First-principles data

[PBEsol] TiSiC2 [P3m1], lattice parameters set to ZrSiC2 values: mean nearest-neighbour (NN) spacing = 2.016 angstrom, average nearest-neighbor distance at the 4-coordinate Ti site = 2.086 angstrom
[PBEsol] KGeI2Br [P4/mmm], lattice parameters set to KCdI2Br values: mean nearest-neighbour (NN) spacing = 3.057 angstrom, average nearest-neighbor distance at the 6-coordinate Ge site = 2.860 angstrom
[r²SCAN+D3(BJ)] W2SSeTe2 [P3m1], +3% biaxial strain in (0001), no Poisson relaxation: mean nearest-neighbour (NN) spacing = 2.584 angstrom, minimum first-shell distance around Te = 2.719 angstrom, maximum first-shell bond length around tellurium = 2.728 angstrom
[PBEsol] Pb2SnTiO6 [P4mm], [100] axis strained by -3%, remaining dimensions unchanged: mean nearest-neighbour (NN) spacing = 2.038 angstrom, minimum first-shell distance around O = 1.768 angstrom, maximum first-shell bond length around oxygen = 2.163 angstrom
[PBEsol] ZrMoN2 [P-6m2], +1.5% biaxial strain in (0001), no Poisson relaxation: mean nearest-neighbour (NN) spacing = 2.210 angstrom, minimum first-shell distance around Mo = 2.163 angstrom, maximum first-shell bond length around molybdenum = 2.163 angstrom
[PBEsol] ScInO3 [R32], +3% biaxial strain in (0001), no Poisson relaxation: mean nearest-neighbour (NN) spacing = 2.141 angstrom, minimum first-shell distance around In = 2.168 angstrom, maximum first-shell bond length around indium = 2.305 angstrom
[PBE] EuBaHfTiO6 [F-43m], lattice parameters set to EuSrHfTiO6 values: mean nearest-neighbour (NN) spacing = 2.156 angstrom, average nearest-neighbor distance at the 12-coordinate Ba site = 2.852 angstrom
[PBE] GaAl2As3 [I-4m2], +2% biaxial strain in (001), no Poisson relaxation: mean nearest-neighbour (NN) spacing = 2.515 angstrom, minimum first-shell distance around Al = 2.512 angstrom, maximum first-shell bond length around aluminum = 2.516 angstrom
[PBE] PbSe, nanosheet: mean nearest-neighbour (NN) spacing = 2.816 angstrom, distance between the outermost atomic planes = 1.550 angstrom, unit-cell edge length a = 4.071 angstrom, average nearest-neighbor distance at the 3-coordinate Pb site = 2.816 angstrom
[PBEsol] ordered W0.5Mo0.5Te2, nanosheet, in-plane ε_xx = ε_yy = +2%: mean nearest-neighbour (NN) spacing = 2.727 angstrom, distance between the outermost atomic planes = 3.568 angstrom, minimum first-shell distance around W = 2.728 angstrom, maximum first-shell bond length around tungsten = 2.731 angstrom
[rev-vdW-DF2] ordered SnSe0.5Te0.5, nanosheet: mean nearest-neighbour (NN) spacing = 2.864 angstrom, distance between the outermost atomic planes = 9.204 angstrom, unit-cell edge length a = 4.374 angstrom, b-axis length = 4.501 angstrom, mean first-shell distance ⟨R⟩ for the Sn site = 2.889 angstrom
[PBE] HfTiNbN3 [P3m1], -2.4% biaxial strain in (0001), no Poisson relaxation: mean nearest-neighbour (NN) spacing = 2.150 angstrom, minimum first-shell distance around N = 2.094 angstrom
[PBEsol] RhO2, nanosheet, in-plane ε_xx = ε_yy = -1%: mean nearest-neighbour (NN) spacing = 1.976 angstrom, distance between the outermost atomic planes = 1.872 angstrom, minimum first-shell distance around O = 1.976 angstrom, maximum first-shell bond length around oxygen = 1.976 angstrom
[PBEsol] Zr3NbC4 [R-3m], +2% biaxial strain in (0001), no Poisson relaxation: mean nearest-neighbour (NN) spacing = 2.325 angstrom, minimum first-shell distance around Nb = 2.287 angstrom, maximum first-shell bond length around niobium = 2.287 angstrom
[PBE] MgZrTa2O8 [Cm], lattice parameters set to CdZrTa2O8 values: mean nearest-neighbour (NN) spacing = 1.965 angstrom, average nearest-neighbor distance at the 7-coordinate Mg site = 2.359 angstrom
[r2SCAN] Mg3Cd2Zn3S8 [Cmm2], lattice parameters set to Mg3Cd2Zn3Se8 values: mean nearest-neighbour (NN) spacing = 2.520 angstrom, average nearest-neighbor distance at the 4-coordinate S site = 2.549 angstrom
[PBEsol] ScN [F-43m], lattice parameters set to GaN values: mean nearest-neighbour (NN) spacing = 1.948 angstrom, average nearest-neighbor distance at the 4-coordinate Sc site = 1.948 angstrom
[r2SCAN] Ir3Al [Pm-3m], lattice parameters set to Ir3In values: mean nearest-neighbour (NN) spacing = 2.801 angstrom, average nearest-neighbor distance at the 12-coordinate Al site = 2.801 angstrom
[PBEsol] tetragonal WO3 [P4/ncc] (remark: doubtful): mean nearest-neighbour (NN) spacing = 1.823 angstrom, lattice constant c = 7.882 angstrom, shortest interatomic distance involving W = 1.748 angstrom; vs observed: a = 5.288, c = 7.863 Å (diffraction)
[PBE] Ba2ZrTiO6 [P4/mmm], +2% biaxial strain in (001), no Poisson relaxation: mean nearest-neighbour (NN) spacing = 2.236 angstrom, minimum first-shell distance around Zr = 2.080 angstrom, maximum first-shell bond length around zirconium = 2.165 angstrom
[PBE] Sr2TiSnO6 [Fm-3m], +1% biaxial strain in (110), no Poisson relaxation: mean nearest-neighbour (NN) spacing = 2.161 angstrom, minimum first-shell distance around O = 1.975 angstrom, maximum first-shell bond length around oxygen = 2.076 angstrom
[PBE+D3(BJ)] CdHgBr2I2 [P-4m2], [110] axis strained by +1%, remaining dimensions unchanged: mean nearest-neighbour (NN) spacing = 2.745 angstrom, minimum first-shell distance around Cd = 2.807 angstrom, maximum first-shell bond length around cadmium = 2.807 angstrom
[r2SCAN] ordered Sn0.4375Ge0.1875Si0.375 [Pm], +3% biaxial strain in (010), no Poisson relaxation: mean nearest-neighbour (NN) spacing = 2.576 angstrom, minimum first-shell distance around Ge = 2.538 angstrom, maximum first-shell bond length around germanium = 2.786 angstrom
[PBE] WRuIr2O8 [Cmmm], +1% biaxial strain in (010), no Poisson relaxation: mean nearest-neighbour (NN) spacing = 1.977 angstrom, minimum first-shell distance around Ir = 2.023 angstrom, maximum first-shell bond length around iridium = 2.047 angstrom